Computed values

ordered Sn₀.₃₇₅Ge₀.₃₇₅Si₀.₂₅ (P3m1, No. 156) ((112̄0) biaxial strain, ε = -1%) was studied in SevenNet-0 (machine-learned potential), where its atomic volume equals 27 Å3/atom.

Within TPSS, CrTa₂N₃ (P6̄, No. 174) is found to have a theoretical energy gap of 0.0 eV.

Within PBEsol, Al2TaNbO8 (Cm) is found to have a ΔHf of -2.9 eV per atom.

LiYS₂O₈ (Amm2, No. 38) was studied in LDA, where its atomic volume equals 11 Å3/atom.

Within PBE, SnNbBa₂O₆ (P4/mmm, No. 123) (+1.6% equibiaxial strain in (110), other strain components zero) is found to have a DOS within ~0.2 eV of EF of 0.106 states/eV per atom, a strain energy of 5.212 meV atom⁻¹ and an avg. in-plane stress (+ = tension) of 3.831 GPa.

When NbN (hexagonal epsilon-NbN, P63/mmc) is measured, the Poisson's ratio is 0.272 (ceramic, 300 K, ultrasonic interferometry), the longitudinal speed of sound is 8.77 km/s (ceramic, 300 K, ultrasonic interferometry), the transverse speed of sound is 4.91 km/s (ceramic, 300 K, ultrasonic interferometry) and the Debye temperature is 738 K (ceramic, 300 K, from elastic constants, ultrasonic interferometry). Within PBE, WC-type NbN is found to have an elastic constant C33 of 764.9 GPa, an elastic constant C44 of 215.0 GPa, a VRH Poisson's ratio of 0.223, a polycrystalline P-wave velocity of 8.600 km/s, a shear sound speed (polycrystalline) of 5.136 km/s and a θD from elastic constants of 762.6 K.

Within LAK, ordered CdSe₀.₃₇₅Te₀.₆₂₅ (Pm, No. 6) (Pm atomic arrangement with 33% mixed pairs) (remark: doubtful: it includes the strain energy of another functional's geometry) is found to have a total energy with respect to the Pm configuration with 46% unlike-atom pairs of -0.769 meV atom⁻¹.

Within SevenNet-l3i5 (machine-learned potential), Hf4Sn2SiGeO16 (P-4m2) (-1.6% uniaxial strain along [110]) is found to have an atomic volume of 12 Å3/atom.